DFT results

* RbLi2BiBr3Cl3 in P1, triclinic, (100) biaxial strain, ε = -0.5%: r2SCAN meta-GGA longest Rb–neighbour distance in the first coordination sphere 3.570 angstrom, strain perpendicular to the (100) plane 0.383 %
* KNa4F5 in R-3m, rhombohedral: HSE06 hybrid DFT lowest zone-centre optic mode frequency (negative when imaginary) 75.55 1/cm
* Y2In3Ga3N8 in P3m1: GGA-PBEsol elastic constant C13 96.18 GPa, elastic constant C33 251.4 GPa, elastic constant C44 22.10 GPa, ν_VRH 0.365, polycrystalline longitudinal sound velocity 5.669 km/s, polycrystalline transverse sound velocity 2.616 km/s
* Al2InGa in P4/mmm, tetragonal: SevenNet-l3i5 (machine-learned potential) (remark: without LO-TO splitting) ω_max(Γ) 159 1/cm
* 2H-WSe2 in P63/mmc, at 0.5 GPa: PET-OMat-S+D3(BJ) (machine-learned potential) volume 19.8 A^3/atom [expt.: WSe2 (P63/mmc) at ambient pressure: volume 20.15 Å³/atom (diffraction)]
* RuPtO4 in Cmmm, orthorhombic: r2SCAN meta-GGA density of states within about 0.4 eV of the Fermi energy 0.386 states/eV per atom, spin polarisation of the electronic states near the Fermi level 20.72 %, maximum zone-centre phonon frequency ω_max of the modelled cell 738.2 1/cm, maximum site-projected spin moment 0.719 μ_B
* Lu3YO in Pm-3m, cubic, at a pressure of 0.5 GPa: HSE12s volume 23.3 A^3/atom
* CdGa2 in I4_1/amd, tetragonal: r2SCAN meta-GGA a 6.073 angstrom, lattice parameter c 6.575 angstrom, calculated density 6.898 g/cm3, mean nearest-neighbour distance 2.768 angstrom, Cd–neighbour distance averaged over the 16 closest atoms 3.334 angstrom
* Ba2Cu3O5 in Cmmm, orthorhombic: HISS volume 14.8 A^3/atom
* As4O2SeS3 in P1, triclinic: rVV10 reciprocal of the direction-averaged inverse hole effective mass 0.708 mₑ, polycrystalline shear modulus in the Voigt-Reuss-Hill approximation 10.31 GPa, E_Hill 26.38 GPa, maximum zone-centre phonon frequency ω_max of the modelled cell 655.9 1/cm, ν_VRH 0.280
* In2AlP3 in P-3m1, -3% biaxial strain in the (0001) plane: GGA-PBEsol e-ph resistivity at 300 K (I ∥ ab) 35.44 micro-ohm cm, ρph(300 K) along c 42.37 micro-ohm cm, electron-phonon mass enhancement parameter λ 0.946, electron mean free path λ (300 K) 3.420 nm
* SrIrZn2 in R3m, rhombohedral: SG4 formation energy from the elements -0.19 eV atom⁻¹